First-principles data

fluorite CaF2 / PBE+D3(BJ) / ε∞ (isotropic average) 2.286 / static refractive index n(0) averaged over directions 1.512 / optical birefringence (extraordinary minus ordinary) 0.000 [experiment: electronic permittivity = 2.044 (fluorite, 200 K), refractive index = 1.434 (fluorite, visible light); CaF2 (Fm-3m): size of the birefringence = 0.0025 (evaporated film, from columnar microstructure, optic axis normal to film)]
SrMg2Bi2 (P-3m1), +1.2% uniaxial strain along [11-20] / PBEsol / atomic volume 31.6 Å³ per atom
Sr2TiSnO6 (Pmm2) / PBE / theoretical energy gap 2.31 eV
RbC8 (Fddd) / r²SCAN / unit-cell parameter a 4.956 Å / b lattice parameter 8.584 Å / unit cell dimension c 22.56 Å / mass per unit volume 2.513 g/cm³ / average nearest-neighbor distance 1.621 Å / minimum first-shell coordination distance d_min of Rb 3.162 Å [experiment: a = 4.926, b = 8.532, c = 22.471 Å (X-ray diffraction, on the paper's own axes)]